{"formula": "orthorhombic Au5Cr3", "sg": "Cmmm", "case": "pressurized to 2 GPa", "xc": "GGA-PBEsol", "remark": "not the ground state", "mean atomic volume [Å3/atom]": 16.1}
{"formula": "orthorhombic As3GaIn5Sb3", "sg": "Pmm2", "case": "+3.6% uniaxial strain parallel to [100]", "xc": "PET-OMat-S (machine-learned potential)", "mean atomic volume [Å3/atom]": 32.4}
{"formula": "LuCoF5", "sg": "C2/c", "xc": "PET-OMat-S (machine-learned potential)", "mean atomic volume [Å3/atom]": 14.4}
{"formula": "monoclinic Cd2SSeTe6Zn6", "sg": "Cm", "xc": "SevenNet-l3i5 (machine-learned potential)", "mean atomic volume [Å3/atom]": 29.2}
{"formula": "hexagonal Al3Hf3Ni2Rh", "sg": "P-62m", "xc": "HSE06", "mean atomic volume [Å3/atom]": 16.0}
{"formula": "Fe6Pd5Ni", "sg": "Immm", "xc": "EAM (force field)", "mean atomic volume [Å3/atom]": 13.1}
{"formula": "monoclinic AgAu2FrK2Sb2", "sg": "C2/m", "xc": "r²SCAN", "mean atomic volume [Å3/atom]": 33.0}
{"formula": "tetragonal AlRh4Ti5", "sg": "P4/mmm", "xc": "r²SCAN", "mean atomic volume [Å3/atom]": 15.0}
{"formula": "CaZnAs", "sg": "C2/m", "xc": "SevenNet-l3i5+D3(BJ) (machine-learned potential)", "mean atomic volume [Å3/atom]": 22.3}
{"formula": "CBrN", "sg": "Pmmn", "xc": "rev-vdW-DF2", "mean atomic volume [Å3/atom]": 21.8}
{"formula": "tetragonal AgNiPt4", "sg": "P4/mmm", "case": "ISPIN = 1", "xc": "GGA-PBEsol", "mean atomic volume [Å3/atom]": 14.5}
{"formula": "hexagonal niobium(II) sulfide", "sg": "P-6m2", "observed": "volume = 15.55 Å³/atom (diffraction)", "xc": "r²SCAN", "mean atomic volume [Å3/atom]": 15.6}
{"formula": "orthorhombic GeO4Si", "sg": "Fdd2", "case": "+1.5% uniaxial strain parallel to [001]", "xc": "vdW-DF-cx", "mean atomic volume [Å3/atom]": 15.2}
{"formula": "rhombohedral AlInS2", "sg": "R-3m", "xc": "r²SCAN", "mean atomic volume [Å3/atom]": 20.4}
{"formula": "monoclinic C7H5P", "sg": "Pc", "xc": "r²SCAN+rVV10", "mean atomic volume [Å3/atom]": 11.6}
{"formula": "orthorhombic Hg3Te4Zn", "sg": "Amm2", "xc": "PBEsol+U", "mean atomic volume [Å3/atom]": 33.1}